cubanite (CuFe2S3) (Pnma): theory against experiment

### Volume
| source | value | notes |
|---|---|---|
| lab | 18.58 Å³/atom | diffraction |
| lab | 18.68 Å³/atom | diffraction |
| lab | 18.59 Å³/atom | diffraction |
| PBE+U | 20.13 Å³/atom | calculated |
| vdW-DF3-opt2 | 17.45 Å³/atom | calculated |
| LAK | 19.66 Å³/atom | calculated |
| r2SCAN | 18.38 Å³/atom | calculated |
| rVV10 | 18.24 Å³/atom | calculated |
| RPBE | 19.02 Å³/atom | calculated |
| HSEsol | 18.49 Å³/atom | calculated |
| revTPSS | 17.75 Å³/atom | calculated |
| rev-vdW-DF2 | 17.6 Å³/atom | calculated |
| MS2 | 18.22 Å³/atom | calculated |
| PBE0 | 19.27 Å³/atom | calculated |
| HSE06 | 19.31 Å³/atom | calculated |
| B3LYP | 20.09 Å³/atom | calculated |
| PBE | 18.06 Å³/atom | calculated |

### Density
| source | value | notes |
|---|---|---|
| lab | 4.028 g/cm³ | cubanite, orthorhombic, 298 K, X-ray cell volume |
| lab | 4.1 g/cm³ | cubanite |
| lab | 4.11 g/cm³ | cubanite |
| r2SCAN | 4.09 g/cm³ | calculated |

### Bulk modulus
| source | value | notes |
|---|---|---|
| lab | 55.3 GPa | cubanite, single crystal, isothermal, pressure derivative assumed 4, static compression |
| lab | 64 GPa | orthorhombic cubanite, powder, 300 K, XRD volume compression |
| LAK | 66 GPa | calculated |
| r2SCAN0 | 67.7 GPa | calculated |
| vdW-DF2 | 55.2 GPa | calculated |
| revPBE | 59.2 GPa | calculated |
| RPBE | 57.2 GPa | calculated |
| rev-vdW-DF2 | 66.8 GPa | calculated |
| r2SCAN, Reuss's bound at 300 K | 68.3 GPa | calculated |
| r2SCAN | 70.1 GPa | calculated |
| PBE0 | 64.8 GPa | calculated |
| PET-OMat, Reuss's bound at 300 K, on a structure that the potential relaxed and DFT didn't | 58.4 GPa | calculated |
| PBE | 64.6 GPa | calculated |
| HSE06 | 64 GPa | calculated |
| BLYP | 56.3 GPa | calculated |
| rVV10 | 67.2 GPa | calculated |